Computed values

Compound & Symmetry & Case & Theory & Result & measured \\
\hline
HfS$_{3}$TeZr & P3m1, #156 & biaxial ε$_{∥}$ = -0.5%, (0001) plane & r2SCAN+rVV10 & frequency of the lowest Γ-point optical mode (negative values denote imaginary frequencies) 18.11 1/cm & - \\
4H-Ge & P63/mmc & -2.4% uniaxial strain along [11-20] & PET-OMat-S (machine-learned potential) & volume 24 A^3/atom & unstrained Ge (Fd-3m): volume 22.64 Å³/atom (298 K, diffraction) \\
GaBiTe$_{2}$ (gallium bismuth telluride) & R$\bar{3}$m, #166 & - & PET-OMat-S (machine-learned potential) & bulk modulus 27 GPa & - \\
SrP3 & C2/m & - & MACE-MPA-0 (machine-learned potential) & formation enthalpy -0.7 eV/atom & - \\
intermetallic Ti$_{4}$RhPd & P4/mmm, #123 & - & mBEEF & average DOS within approximately ±0.2 eV of the Fermi level 0.596 states/eV per atom & - \\
intermetallic CoPt$_{3}$ & Pm$\bar{3}$m, #221 & - & r2SCAN & length of lattice vector a 3.871 Å; D$_{calc}$ 18.45 g/cm³; mean NN distance 2.737 Å; shortest bond length from Pt to its first coordination sphere 2.737 Å; maximum first-shell bond length around platinum 2.737 Å & a = 3.831 Å (Cu3Au (L1_2) type, ordered at 700 C) \\
Sn$_{2}$PbSi (tin lead silicide) & I$\bar{4}$2d, #122 & +2% [110] uniaxial strain & MACE-MPA-0 (machine-learned potential) & ΔE vs. the undeformed cell 0.862 meV atom⁻¹; uniaxial tensile stress (negative in compression) 0.420 GPa & - \\
Cu2HgGeSTe2Se & Cm & - & PET-OMat-S (machine-learned potential) & volume 26 A^3/atom & - \\